DFT results

* orthorhombic Ti4CSe [F222]: PBE volume 17 Å3/atom
* Fe2CoNi [P4/mmm]: PBE volume 12 Å3/atom
* CuAu-ordered Ga2PAs: LDA volume 21 Å3/atom
* α-quartz GeO2: MACE-MPA-0 (machine-learned potential) volume 14 Å3/atom [experiment: volume = 13.54 Å³/atom (298 K, diffraction)]
* monoclinic Hf2GeSi3 [C2]: PET-OMat-S (machine-learned potential) volume 17 Å3/atom
* trigonal ZnCd5S6 [P31m]: Stillinger-Weber (force field) volume 24 Å3/atom
* monoclinic Cs3Mg3BrCl8 [Cm]: PBEsol+D3(BJ) volume 26 Å3/atom
* TaW2 [Fmmm]: PBEsol volume 16 Å3/atom
* cubic Ni4SiGeO8 [F-43m]: rigid-ion Morse (force field) volume 10 Å3/atom
* tetragonal CuZnAl4 [I422]: PET-OMAD-S (machine-learned potential) volume 15 Å3/atom
* monoclinic CdZnSe2 [Cm]: PBE volume 27 Å3/atom
* monoclinic BaNCSCl [P21/m]: PBEsol volume 23 Å3/atom [experiment: volume = 23.32 Å³/atom (diffraction)]
* CoPd2Ni [Pmmm]: PBEsol volume 13 Å3/atom
* LuAlO3 [R3c]: AM05 volume 10 Å3/atom
* TaNbP2 [Pc]: PBEsol volume 16 Å3/atom
* monoclinic AlGaAsSb [Pm]: r2SCAN volume 26 Å3/atom